Crystal & Space group & System & Method & Remark & Result & expt. \\
\hline
Ge-IV & - & (111) in-plane biaxial strain of -2% & DFT (PBEsol) & - & lattice constant a 6.891 Å; density 5.902 g/cm³; mean distance to the nearest neighbour 2.452 Å; shortest distance from Ge to its first shell of neighbours 2.450 Å; longest distance from Ge to its first shell of neighbours 2.486 Å; strain normal to the (111) plane 1.416 % & Ge (δ, cubic, Ia-3): density = 5846 kg/m³ (metastable, decompressed from high pressure); unstrained Ge (Ia-3): a = 6.932 Å \\
Ga2PSb & P-4m2 & - & DFT (r2SCAN) & - & volume 24.4 Å³/atom & - \\
PbBi4Te7 & P-3m1 & - & PBE+D3(BJ) & - & electron effective mass 0.11 m_e & electron mass = 0.29 m_e (strongly degenerate n-type, plasma edge reflectivity) \\
BaCaNb2O6 & Fm-3m & - & MACE-MPA-0 (machine-learned potential) & - & shear modulus (Hill average) 68.74 GPa; Young's modulus (Hill average) 181.7 GPa; elastic constant C11 325.9 GPa; elastic constant C12 91.73 GPa; elastic constant C44 47.39 GPa; Poisson's ratio (Hill average) 0.322 & - \\
ThGa & Cmcm & - & DFT (r2SCAN) & - & volume 25.7 Å³/atom & ThGa (Pnma): volume = 25.58 Å³/atom (diffraction) \\
Cd6SSe5 & P3m1 & - & PBE+D4 & - & volume 28.5 Å³/atom & - \\
Zn2SeTe & P3m1 & - & DFT (PBEsol) & - & volume 25.2 Å³/atom & - \\
KScHf2O6 & P4/mmm & - & DFT (PBEsol) & - & formation energy -3.07 eV/atom & - \\
Al2O3 & P-3m1 & - & DFT (PBEsol) & - & volume 9.8 Å³/atom & Al2O3 (R-3c): volume = 8.49 Å³/atom (diffraction) \\
CoFe & R-3m & - & WC & - & magnetic moment 1.95 μB/atom & CoFe (CuZn type, Pm-3m): saturation moment per atom = 2.35 μB (0 K, ordered state) \\
YNi2B2C & I4/mmm & biaxially strained by +2% in the (001) plane, cell otherwise fixed & DFT (PBEsol) & - & calculated band gap 0.00 eV & unstrained YNi2B2C (I4/mmm): band gap = 0 eV (a metal, no gap) \\
CuAlCr2Te6 & R3 & - & DFT (PBEsol) & - & magnetic moment 0.51 μB/atom & - \\
RuIr2Ni3Si3 & Amm2 & - & RPBE & doubtful: it includes the strain energy of another functional's geometry & formation energy -0.46 eV/atom & - \\
ZrTi3N4 & Imma & - & DFT (PBEsol) & - & density 6.017 g/cm³; mean distance to the nearest neighbour 2.102 Å; lattice constant a 4.319 Å; lattice constant b 4.321 Å; lattice constant c 17.21 Å & - \\
InAlO3 & R32 & - & DFT (LDA) & - & calculated band gap 2.54 eV & - \\
GeBi2Sb2Te7 & P-3m1 & - & rev-vdW-DF2 & - & lattice constant a 4.346 Å; lattice constant c 23.82 Å; density 6.935 g/cm³; mean distance to the nearest neighbour 3.060 Å; shortest distance from Sb to its first shell of neighbours 3.031 Å; longest distance from Sb to its first shell of neighbours 3.199 Å & - \\
In2Ga2P3As & R3m & - & DFT (PBEsol) & - & formation energy -0.25 eV/atom & - \\
Co3NiSiPb & P3m1 & -1.5% uniaxial strain along [0001], other dimensions held & DFT (PBE) & - & calculated band gap 0.00 eV & - \\
AgInBi2 & Immm & - & RPBE & - & calculated band gap 0.00 eV & - \\
InAlPSb & R3m & - & DFT (LDA) & without LO-TO splitting & highest zone-center phonon 418 cm-1 & - \\
In2Ga2S3Se & Pm & - & PET-MAD-S 1.6 (machine-learned potential) & - & volume 23.9 Å³/atom & - \\
cubic Laves phase CaPt2 & - & - & DFT (PBE) & - & density of states within about 0.2 eV of the Fermi level 0.708 states/eV per atom & - \\
Sn2CSi5 & Cmm2 & -0.75% uniaxial strain along [010] & revPBE+D3(BJ) & - & volume 19.7 Å³/atom & - \\
Ga2TeSe & P63mc & - & rev-vdW-DF2 & - & volume 27.9 Å³/atom & - \\